First-principles data

crystal & symmetry & system & method & result & experiment \\
\hline
Pb4(BO3)2(SO4) & No. 14 & - & DFT-HSE06 & a-axis lattice constant 7.045 Å; cell length b 16.062 Å; unit-cell edge length c 9.583 Å & - \\
Ni2NbAl & Fm-3m & - & optB86b-vdW & formation energy from the elements -0.45 eV/atom & - \\
lacunar spinel GaV4S8 & No. 216 & - & DFT-r2SCAN & c33 137 GPa; c44 57.4 GPa; c66 57.4 GPa & - \\
Ba3Zr2S7 & No. 136 & - & revPBE+D3 & formation energy from the elements -1.99 eV/atom & - \\
CsSbS2 & No. 14 & - & vdW-DF-cx & a-axis lattice constant 7.421 Å; cell length b 9.737 Å; unit-cell edge length c 7.153 Å; ∠(a, c) 102.80 deg & a = 7.715, c = 7.059 Å (structure determination, on the paper's own axes) \\
α-VIr & Cmmm & - & MS2 & formation energy from the elements -0.57 eV/atom & - \\
Sm4GaSbS9 & No. 41 & - & SCAN & average volume per atom 22.9 Å^3/atom & volume 22.52 Å³/atom (293 K, diffraction) \\
tetragonal Nb5Ge3 & - & - & optB86b-vdW & net magnetization 0.00 μB per atom & - \\
CdSiO3 & P21/c & - & PBE+D3 & formation energy from the elements -2.15 eV/atom & formation enthalpy -1189 kJ/mol (monoclinic, 298 K) \\
cotunnite-type thorium disulfide & - & - & B3LYP & formation energy from the elements -2.28 eV/atom & formation enthalpy -626.3 kJ/mol (298 K) \\
alpha-magnesium orthosilicate & - & - & r2SCANh & c33 341 GPa; c44 85.9 GPa; c66 71.3 GPa & - \\
rock-salt ytterbium monoselenide & - & - & BEEF-vdW & formation energy from the elements -1.93 eV/atom & formation enthalpy -443.9 kJ/mol (298 K, mean of second and third law, EuSe thermal functions used, Knudsen weight loss) \\
Na2Be4(B2O5)(BO3)2 & No. 1 & - & B3LYP & formation energy from the elements -2.79 eV/atom & - \\
Na3WO4Cl & No. 129 & structure from r2SCAN relaxation & B3LYP & computed band-gap energy 6.57 eV & - \\
platinum & No. 225 & - & DFT-r2SCAN & bulk elastic modulus 271 GPa & bulk modulus 278.3 GPa (300 K) \\
manganese tetraboride & No. 14 & - & HSEsol & polycrystalline shear modulus G 286 GPa; E (polycrystalline average) 651 GPa; isotropic Poisson ratio ν 0.139; c11 603 GPa; c12 84.8 GPa; c13 119 GPa & - \\